* 2H-NbSe₂: rVV10 (remark: doubtful: a label or description may not fit the structure that was computed) electronic density of states near the Fermi level (within about 0.2 eV) 1.012 states/eV per atom, isotropic shear modulus μ (Hill approximation) 18.63 GPa, VRH-averaged elastic modulus E 49.20 GPa, relative energy (octahedral 1T polymorph taken as zero) -18.55 meV atom⁻¹
* Sn2Zn2TeSSe2 (space group P3m1), at 2 GPa: hybrid DFT (HSE06) theoretical band-gap energy 0.23 eV
* Sc₂Sb₂Se₃Te₃ (space group Pm, #6), pressure: 2 GPa: rev-vdW-DF2 volume 26.7 Å³ per atom
* Mg2HgZn2Se5 (space group R3m): DFT (r2SCAN) lattice parameter a 4.145 Å, c lattice constant 51.21 Å, calculated density 5.065 g/cc, ⟨d_NN⟩ 2.519 Å
* CoPd2Cu4 (space group R3m): DFT-PBEsol magnetic moment per atom 0.26 μB per atom
* Fe2CoAlC (space group P4/mmm): OFR2 theoretical band-gap energy 0.00 eV
* chalcopyrite CuBSe2 (space group I-42d), -0.5% biaxial strain in the (100) plane: PET-OMat-S (machine-learned potential) energy difference ΔE with respect to the unstrained lattice 0.377 meV atom⁻¹, average in-plane stress (tensile positive) -0.701 GPa
* NbRu₂Zn (space group Fm3̄m, #225): HSEsol volume 14.1 Å³ per atom
* Mg₂Zn₃Te₂O₃ (space group P1, #1): DFT (r2SCAN) E_form -1.36 eV/atom
* MgCd₃Te₄ (space group Pc, #7): rev-vdW-DF2 (remark: doubtful: it includes the strain energy of another functional's geometry) configurational energy (I4̄2m ordering taken as zero) -0.210 meV atom⁻¹
* Cu2ZnSiSe2Te2 (space group C2): DFT-PBEsol hole effective mass m_h* harmonically averaged over directions 0.348 mₑ, isotropic shear modulus μ (Hill approximation) 27.76 GPa, VRH-averaged elastic modulus E 72.97 GPa, VRH Poisson's ratio 0.314, polycrystalline P-wave velocity 4.261 km/s
* La₄NiPdN₄ (space group Cmmm, #65), +1.2% biaxial strain parallel to (001): DFT-PBEsol volume 17.2 Å³ per atom
* NaSnAs (space group P6₃mc, #186): PET-MAD-S 1.6 (machine-learned potential) (remark: without LO-TO splitting) highest Γ-point phonon frequency 227 cm^-1
* InSb (space group P4₂/mnm, #136): AM05 volume 37.1 Å³ per atom; vs measured: InSb (F-43m): volume 33.85 Å³/atom (diffraction)
* NiPt₅ (space group P4/mmm, #123): r²SCAN+SOC theoretical band-gap energy 0.00 eV
* Mg₆NiGa₂ (space group P6̄2m, #189): SevenNet-l3i5 (machine-learned potential) E_form -0.15 eV/atom